Simulation summary

Cs2LuInF6 (Fm-3m) by r²SCAN => volume per atom 21.5 Å^3/atom
BaZrBi (I4/mmm) by r²SCAN => volume per atom 38.0 Å^3/atom
Na3ScMoO5 (C2/m) by r²SCAN => volume per atom 11.5 Å^3/atom
CoCuGa3 (P4mm) by r²SCAN => volume per atom 13.9 Å^3/atom
NiRh2Ir (I-4m2) by GGA-PBEsol => volume per atom 12.9 Å^3/atom
NaAlH4 (I41/amd) by r²SCAN => volume per atom 12.7 Å^3/atom; vs expt.: NaAlH4 (I41/a): volume = 11.92 Å³/atom (diffraction)
Y3CoPd2Pb3 (P-62m) by r²SCAN => volume per atom 21.8 Å^3/atom
K2HfO3 (C2/m) by r²SCAN => volume per atom 15.2 Å^3/atom